Formula & Symmetry & System & experiment & Method & Atomic volume [Å³/atom] \\
\hline
Sc$_{2}$Au$_{2}$CdCu & I4/mmm & - & - & hybrid DFT (HSE06) & 18 \\
InGaAsSb & P21/m & - & - & hybrid DFT (HSE06) & 24 \\
BaSr2MgTe4 & P2/m & - & - & rMS-RPBEl & 38 \\
WO$_{3}$ & P$\bar{4}$2$_{1}$m & -2.25% (100) biaxial strain & unstrained WO3 (P21/c): volume = 13.22 Å³/atom (diffraction) & vdW-DF-C09 & 13 \\
Pb$_{3}$HgSe$_{2}$Te$_{2}$ & P3m1 & - & - & HSE12 & 40 \\
HfZrMoPd & P4mm & - & - & DFT-PBEsol & 18 \\
wurtzite ZnO & P63mc & +1% uniaxial strain along [11-20] & unstrained ZnO (P63mc): volume = 11.90 Å³/atom (293 K, diffraction) & DFT (r2SCAN) & 12 \\
ordered NaIn$_{0.5}$Ga$_{0.5}$Se$_{2}$ & I$\bar{4}$ & - & - & DFT-PBEsol & 28 \\
Ag5BrI4 & I4/mmm & - & - & DFT-PBEsol & 26 \\
KAlSe2 & I4/mcm & - & - & DFT (LDA) & 24 \\
ThCr2Si2-type SrRh$_{2}$As$_{2}$ & - & uniaxially strained by +3.6% along [001] & - & MS2 & 20 \\
Ti$_{5}$VCN$_{5}$ & P3m1 & - & - & DFT (r2SCAN) & 9 \\